Computed values

V4TiC5 [R-3m] by HSE06 => cell volume per atom 9 A^3/atom
Ta2RuGe2 [P4/mbm] by r2SCAN+SOC => cell volume per atom 16 A^3/atom
In7AlSb8 [Pmm2], under uniaxial strain of -4.5% in the [001] direction by PBEsol => cell volume per atom 26 A^3/atom
SrLa2SnO6 [R3], (0001) plane strained biaxially by -1% by HSE06 => cell volume per atom 16 A^3/atom
Ti3NbB4 [R-3m] by PBEsol => cell volume per atom 11 A^3/atom
BaAuRhP2 [I-4m2] by r2SCAN => cell volume per atom 21 A^3/atom
Bi2Si3S9 [P6_3/m] by r2SCAN+D3(BJ) => cell volume per atom 26 A^3/atom
CsCl-type SrO by r2SCAN => cell volume per atom 15 A^3/atom; vs experiment: SrO (Fm-3m): volume 17.01 Å³/atom (diffraction)
Hf3Ru4Al [R-3m] by PET-OMat-S (machine-learned potential) => cell volume per atom 16 A^3/atom
Mg2Ni3Si [R-3m], -3% uniaxial strain along [0001] by PET-MAD-S 1.6 (machine-learned potential) => cell volume per atom 13 A^3/atom
Pb3Mg2Se2Te3 [Immm] by r2SCAN => cell volume per atom 29 A^3/atom
Ga4AlAs3Sb2 [Imm2], at 2 GPa by HSE06 => cell volume per atom 24 A^3/atom
Pt7Cu [Fm-3m], under uniaxial strain of -2% in the [111] direction by GFN1-xTB (tight binding) => cell volume per atom 17 A^3/atom; vs experiment: unstrained Pt7Cu (Fm-3m): volume 14.77 Å³/atom (diffraction)
C2H4N4 [P21/c] by r2SCAN+D3(BJ) => cell volume per atom 10 A^3/atom; vs experiment: volume 8.89 Å³/atom (293 K, diffraction)
TaIrCo6 [P4/mmm] by TM (remark: doubtful) => cell volume per atom 12 A^3/atom
CsSe3 [P-1], under uniaxial strain of +0.8% in the [001] direction by PET-OMat-S+D3(BJ) (machine-learned potential) => cell volume per atom 34 A^3/atom
CdOsBr6 [R-3] by PBEsol => cell volume per atom 26 A^3/atom
CdGa7 [Fm-3m] by TPSS => cell volume per atom 19 A^3/atom
Sc3InN4 [C2/c], (001) plane strained biaxially by -1.5% by r2SCAN => cell volume per atom 12 A^3/atom
TaV5O12 [C2/m] by PBEsol => cell volume per atom 10 A^3/atom
BaSrHfS4 [Cmmm], (001) plane strained biaxially by +0.5% by HSE06 => cell volume per atom 27 A^3/atom
ZrNi6Zn [P-6m2] by PBEsol => cell volume per atom 12 A^3/atom
Pd2Zn3 [P-3m1] by PBEsol => cell volume per atom 16 A^3/atom
Ag2CdSiSSe3 [Cm] by PBEsol => cell volume per atom 24 A^3/atom